DFT results

When As1 B2 N1 in P-4m2 (+1.5% equibiaxial strain in (001), other strain components zero) is calculated with DFT (PBEsol) (remark: without LO-TO splitting), the top optical phonon is 819 cm⁻¹. When Bi1 Cd1 F1 Sr1 in P4/nmm (+1% uniaxial deformation along [110]) is calculated with hybrid DFT (HSE06) (remark: without LO-TO splitting), the top optical phonon is 217 cm⁻¹. We ran rev-vdW-DF2 on Ag2BiSbSe4 in P2/m (remark: without LO-TO splitting) and found that its top optical phonon is 152 cm⁻¹. We ran optPBE-vdW on Sc2 Se1 Te2 in R-3m (remark: without LO-TO splitting) and found that its top optical phonon is 256 cm⁻¹. When Cu3 Rb1 S1 Se1 in P3m1 (with the lattice vectors of CsCu3SSe) is calculated with DFT (r2SCAN) (remark: without LO-TO splitting), the top optical phonon is 396 cm⁻¹. We ran PET-OMAD-S (machine-learned potential) on Al1 Rb1 Si1 in P63/mmc (remark: without LO-TO splitting) and found that its top optical phonon is 418 cm⁻¹. When AlB2-type hafnium diboride (+2% strain along [1-100], no Poisson relaxation) is calculated with hybrid DFT (HSE06) (remark: without LO-TO splitting), the top optical phonon is 822 cm⁻¹. When Ga1 Mn1 in P213 is calculated with MACE-MPA-0 (machine-learned potential) (remark: without LO-TO splitting), the top optical phonon is 230 cm⁻¹. We ran DFT (r2SCAN) on In4Al2PSb5 in P3m1 (remark: without LO-TO splitting) and found that its top optical phonon is 336 cm⁻¹. When AgInTe2 (silver indium ditelluride) in R3m is calculated with PET-OMAD-S (machine-learned potential) (remark: without LO-TO splitting), the top optical phonon is 185 cm⁻¹. As measured, AgInTe2 (I-42d) has a highest zone-centre phonon of 168 cm⁻¹ (far-infrared reflectivity). When Ba1 Ir1 O6 Pd1 in P312 is calculated with MACE-MPA-0 (machine-learned potential) (remark: without LO-TO splitting), the top optical phonon is 607 cm⁻¹. When cubic perovskite BaMoO3 in Pm-3m (+0.5% uniaxial strain along [001]) is calculated with DFT (r2SCAN) (remark: without LO-TO splitting), the top optical phonon is 535 cm⁻¹.